Computed values

Ga3 Ni1 Zr4 in Pmm2; r²SCAN; average volume per atom: 18.6 Å^3/atom
CaPb2Sn3Se6 in C2/m; r2SCAN+rVV10; average volume per atom: 27.6 Å^3/atom
Cr1 Mo3 V4 in P4/mmm; r²SCAN; average volume per atom: 13.9 Å^3/atom
Eu1 Sn2 Zn2 in P2₁/m; r²SCAN; average volume per atom: 23.6 Å^3/atom
Ca3 Mg4 Rh4 in Immm; r²SCAN; average volume per atom: 20.4 Å^3/atom
Ca1 Ir1 Na2 O4 in P2/m; r²SCAN; average volume per atom: 12.0 Å^3/atom
Au2 Eu1 Si2 in I4/mmm; r²SCAN; average volume per atom: 19.2 Å^3/atom [measured: volume 19.15 Å³/atom (diffraction)]
AcPt2Pb in Pmma; r²SCAN; average volume per atom: 24.6 Å^3/atom